First-principles data

compound	space group	case	functional	remark	theoretical band gap [eV]	measured
NbFe6Ge4Si2	P6/mmm	-	DFT-r2SCAN	-	0.0	-
hexagonal GaAlSe2	P-6m2, No. 187	-3% biaxial strain in the (0001) plane	HSE06+D3	-	2.2	-
trigonal Ga2Al4N5As	P3m1, No. 156	-	DFT-HSE06	-	0.0	-
tetragonal NbNi8	I4/mmm, No. 139	-	BEEF-vdW	-	0.0	-
trigonal SrZrWO6	P312, No. 149	-	DFT-HSE06	-	5.1	-
trigonal GeSi5	P-3m1, No. 164	-2% uniaxial strain along [0001]	GLLB-SC	-	0.7	-
cubic MgHfCo2	Fm-3m, No. 225	-	PBEsol+DMFT	-	0.0	-
trigonal Hf2ZrNbS8	P3m1, No. 156	-0.8% uniaxial strain along [1-100]	HSE06+D3(BJ)	-	0.0	-
orthorhombic Au7AgCuSn3	Imm2, No. 44	-	DFT (LDA)	-	0.0	-
antiperovskite Ca3SnO	Pm-3m	-	DFT-HSE06	doubtful	0.5	-
rhombohedral KHgN3O6	R3, No. 146	-	PBEsol+U	-	1.2	-
orthorhombic V4Nb2MoWS16	Amm2, No. 38	-	r2SCAN+rVV10	-	0.0	-
trigonal HfSn4S4Se6	P3m1, No. 156	+2% biaxial strain in the (0001) plane	DD-RSH-CAM	-	1.5	-
monoclinic C18H14N2S4	P21/c, No. 14	+0.5% biaxial strain in the (100) plane	vdW-DF-C09	-	2.3	-
monoclinic Pb2Ti4O9F2	C2/m, No. 12	-1% biaxial strain in the (010) plane	DFT-PBEsol	-	2.3	unstrained Pb2Ti4O9F2 (C2/m): band gap 3.0 eV (powder, UV-visible diffuse reflectance)
Al6Se5S	P3m1	-	HSE06+D3(BJ)	-	1.9	-
rhombohedral NaLiSn2Cl6	R3, No. 146	-	DD-RSH-CAM	-	4.9	-
tetragonal rutile-type stannic oxide	-	on the lattice of ZrO2	DFT-PBEsol	-	0.5	unstrained SnO2 (P42/mnm): band gap 3.6 eV (bulk)
tetragonal pentavanadium trisilicide (V5Si3)	I4/mcm, No. 140	-	DFT (LDA)	-	0.0	band gap 0 eV (metallic, no gap)
trigonal Hg2Cd2SeTe3	P3m1, No. 156	-	DFT-r2SCAN	-	0.0	-
tetragonal Ca3Ag2Ga	P4/mmm, No. 123	-	HISS	-	0.0	-
rhombohedral MgCr2TaO6	R3, No. 146	on the lattice of MgV2TaO6	DFT-r2SCAN	-	0.0	-
cubic neon (Ne)	Im-3m, No. 229	+3% biaxial strain in the (001) plane	revPBE0	-	15.8	unstrained Ne (solid, Fm-3m): band gap 21.4 eV (between occupied and unoccupied single-particle bands)
orthorhombic dicyanogen (C2N2)	Pbca, No. 61	-	DFT (LDA)	-	4.8	-
rhombohedral PbHfS3	R3c, No. 161	-	DFT-HSE06	-	1.9	-
trigonal Al7InAs8	P-3m1, No. 164	on the lattice of Al7InP8	DFT-HSE06	-	0.0	-
trigonal Be3Cd3SeTe5	P3m1, No. 156	on the lattice of Be3Zn3SeTe5	HSEsol	-	1.7	-
cubic Ca6Cd2N	Fm-3m, No. 225	+1% biaxial strain in the (111) plane, other dimensions held	DFT-HSE06	-	0.0	-
tetragonal Cs2AgCuBr6	I4/mmm, No. 139	-	MN12-SX	-	0.5	-
orthorhombic Sn3C4Si3	Imm2, No. 44	-	DFT-HSE06	-	0.0	-
monoclinic V4CoSe8	C2/m, No. 12	on the lattice of Ti4CoSe8	DFT-HSE06	-	0.0	-
monoclinic C7H3F2N	P21/m, No. 11	-	r2SCAN+D4	-	3.6	-